Comparing methods with experiment: lattice constant c

CsSnI3 (P4/mbm). Calculations give 6.392 Å with PBE and 6.336 Å with r²SCAN. In the lab it is 6.191 Å (tetragonal perovskite, 350 K) and 6.261 Å (β, tetragonal, phase stable between 351 and 426 K).

V5Si3 (I4/mcm). Calculations give 4.697 Å with r²SCAN, 4.753 Å with revPBE, 4.67 Å with HSE06, 4.685 Å with OFR2 and 4.635 Å with LDA. Experiment gives 4.757 Å, 4.75 Å (T1, tetragonal) and 4.747 Å (W5Si3 type).

C6H10O3 (P32). Calculations give 5.897 Å with r2SCAN+D3(BJ). Experiment gives 5.995 Å (180 K, diffraction).

Ti3NiS6 (P-31c). Calculations give 11.29 Å with r²SCAN. Measurements give 11.32 Å (diffraction).